G0W0 with the Bethe-Salpeter equation (from r2SCAN) run on monoclinic BeLiN (P2_1/c, #14) finished: lowest zero-momentum exciton energy EX (G0W0/BSE) = 4.62 eV, theoretical binding energy of the exciton associated with the optical gap = 0.38 eV
r2SCAN+rVV10 run on hexagonal Laves phase Be2Mo, (11-22)-oriented surface finished: E_surf = 3.55 J/m2
r2SCAN run on trigonal Y3P2Se (P-3m1, #164) finished: ρ(300 K) for 8 nm × 8 nm wire (r2SCAN, SOC-corrected where applicable) = 38.5 μΩ-cm, r2SCAN Drude scattering time τ of electrons at room temperature, including any SOC correction = 21.6 fs, r2SCAN Ziman electron-phonon resistivity at 77 K, SOC-corrected where applicable = 1.96 μΩ-cm, plasma frequency ωp (r²SCAN, with any spin-orbit correction) = 3.77 eV, phonon-limited temperature coefficient of resistivity α (300 K) = 0.381 % per K, maximum-to-minimum directional resistivity ratio from r2SCAN with any spin-orbit coupling correction = 2.34
r2SCAN run on tetragonal MoZnSr2O6 finished: crystallographic density Dx = 5.79 g/cc, energy above the lowest-energy combination of other phases = 3 meV per atom, cohesive energy of the solid = 5.37 eV per atom
PBEsol run on cubic Ir6Mg2B (Fm-3m, #225) finished: net magnetic moment μ = 0.00 μB per atom
r2SCAN run on orthorhombic TaDyN2 (Pnma, #62) finished: modulus of rigidity = 156.4 GPa, modulus of elasticity = 384 GPa
optB86b-vdW run on CsICl2 (R-3m) finished: enthalpy of formation = -1.32 eV per atom; vs experimental value: formation enthalpy -511 kJ/mol (powder, reaction calorimetry with aqueous silver nitrate)
r2SCAN+rVV10 run on hexagonal Pd3Re (P-6m2, #187) finished: net magnetic moment μ = 0.00 μB per atom
r2SCAN run on hexagonal AlTi4BN2 (P6_3/mmc, #194) finished: smallest principal value of the phonon-limited resistivity tensor at room temperature = 27.00 μΩ-cm
PBEsol run on trigonal La2CaC (P-3m1, #164) finished: enthalpy of formation = -0.06 eV per atom
r2SCAN run on orthorhombic Al2BiLaO6 (Imm2, #44) finished: net magnetic moment μ = 0.00 μB per atom
r2SCAN, with independent particles run on tetragonal Rh2CuO4 (I4_1/amd, #141) finished: k_film(248 nm) = 0.67, film refractive index at 248 nm = 1.95
r2SCAN run on cubic Hf3MgN4 (Pm-3m, #221) finished: lowest plasma energy Ep over electric-field directions = 6.70 eV, second-largest principal plasma energy ħω_p as a fraction of the largest = 1, α_sol (flat surface) = 31 %, T_vis (daylight, 10 nm thick film) = 69 %, quasi-static Q_LSPR (−ε1/ε2) at 633 nm = 0.92, spectral reflectance at 633 nm = 52 %
HSE06 run on tetragonal SnTiO4 (P-42_1m, #113) finished: total (electronic + ionic) dielectric constant = 89.8
r2SCAN+rVV10 run on zinc-blende InP (F-43m) finished: V/N = 25.5 Å^3/atom; vs experimental value: volume 25.27 Å³/atom (diffraction)
r2SCAN+U run on scheelite-type MoBaO4 (I4_1/a, #88) finished: enthalpy of formation = -2.67 eV per atom; vs experimental value: formation enthalpy -1550 kJ/mol (scheelite, tetragonal, powder, 298.15 K, solution calorimetry)
anisotropic Eliashberg theory in r2SCAN run on orthorhombic AgCu7 (Pmmm, #47) finished: superconducting transition temperature from anisotropic Eliashberg theory in r2SCAN, including any correction for spin-orbit coupling = 0.0 K
r2SCAN run on tetragonal MoCdTeO6 (P-42_1m, #113) finished: enthalpy of formation = -1.64 eV per atom
r2SCAN run on hexagonal ScRbO2 (P6_3/mmc, #194) finished: crystallographic density Dx = 4.61 g/cc, energy above the lowest-energy combination of other phases = -27 meV per atom, cohesive energy of the solid = 5.55 eV per atom
r2SCAN run on tetragonal In8NiMg2 (P4/mmm, #123) finished: V/N = 22.8 Å^3/atom
r2SCAN, for the best-conducting or the mean polarisation run on cubic Ga2CuRh (Fm-3m, #225) (remark: above a zero of ε1 at 1.97 eV that is too damped to count) finished: energy of the first plasmon for the polarisation of highest conductivity or averaged over polarisations = 13.92 eV
HSE06 run on cubic Be3ZnSe4 (P-43m, #215) finished: theoretical minimum vertical gap between the valence and conduction bands = 3.56 eV
r2SCAN run on monoclinic CrMn2O4 (C2/c, #15), (001)-oriented surface finished: E_surf = 1.16 J/m2
r2SCAN+rVV10 run on DyCl3 (C2/m) finished: bulk modulus B0 = 13 GPa
r2SCANh run on orthorhombic Pd3SrO6 (Cmmm, #65) finished: theoretical minimum vertical gap between the valence and conduction bands = 0.83 eV, crystallographic density Dx = 7.00 g/cc, energy above the lowest-energy combination of other phases = 9 meV per atom
r2SCAN run on trigonal TaTi3Ge2C2 (P3m1, #156) finished: bulk modulus B0 = 181 GPa
r2SCAN+rVV10 run on monoclinic AsTeSe3 (P2_1/m, #11), (011)-oriented surface (remark: perhaps lowered by a distortion) finished: E_surf = 0.13 J/m2
r2SCANh run on monoclinic Sn2P2O12S (Cc, #9) (remark: without LO-TO splitting) finished: top zone-centre optical mode = 1280 cm⁻¹
r2SCAN run on monoclinic Co2Sm3Ge4 (C2/m, #12) finished: min. mode Gruneisen parameter at Γ (wavenumbers over 50 cm⁻¹) = 0.85, Grüneisen parameter γ of the highest Γ-point mode = 1.69, frequency shift per unit pressure of the highest Gamma-point phonon = 4.96 cm⁻¹ per GPa, maximum zone-center phonon frequency without the nonanalytic correction = 269 cm⁻¹, pressure derivative of the highest Raman-active phonon frequency = 4.96 cm⁻¹ per GPa, hydrostatic bulk modulus = 91 GPa
r2SCAN+rVV10 run on rhombohedral Pd3Ca2 (R-3m, #166) finished: net magnetic moment μ = 0.00 μB per atom
r2SCAN run on tetragonal Co2Y3B2N3 (I4/mmm, #139) finished: phonon-limited resistivity at room temperature along the most conductive direction (r2SCAN, with any spin-orbit correction) = 19.57 μΩ-cm
Boltzmann equation in PET-MAD, on a structure that the potential relaxed and DFT didn't run on orthorhombic AgMoO6As (P2_12_12_1, #19), temperature: 300 finished: Tr(κL)/3 at room temperature (BTE, ML interatomic potential) = 0.89 W/m·K, κph at room temperature along the most thermally conductive direction, from the BTE using a machine learning potential (MLP) = 1.37 W/m·K, min. principal κL (300 K, BTE, MLIP) = 0.57 W/m·K, max-to-min anisotropy ratio of the phonon thermal conductivity at room temperature from BTE calculations with a machine-learned force field = 2.41, isotropic average of κl at room temperature in the absence of isotopic disorder (MLFF-based Boltzmann transport calculation) = 0.89 W/m·K, mean ratio of phonon linewidth to phonon frequency at room temperature from the Boltzmann equation with MLIP force constants = 6.85 %